Computed values

compound & space group & functional & computed band gap with spin-orbit coupling [eV] & observed \\
\hline
FePd4Au3 & P4/mmm, no. 123 & r²SCAN & 0.00 & - \\
PdAu2Bi2Sb2 & C2/m, no. 12 & HSE06 & 0.00 & - \\
CeIrSn & P-62m & r²SCAN & 0.00 & band gap = 0 eV (a metal, no gap) \\
La3Pt4Ge4 & Immm & r²SCAN & 0.00 & - \\
Y6Sb5Se & C2/m, no. 12 & r²SCAN+rVV10 & 0.00 & - \\
Ba3Pt4Al4 & Cmcm, no. 63 & r²SCAN & 0.00 & - \\
VPt6Ag & P4/mmm, no. 123 & r²SCAN & 0.00 & - \\
SnGeSe3 & P-31m, no. 162 & r²SCAN+rVV10 & 0.00 & - \\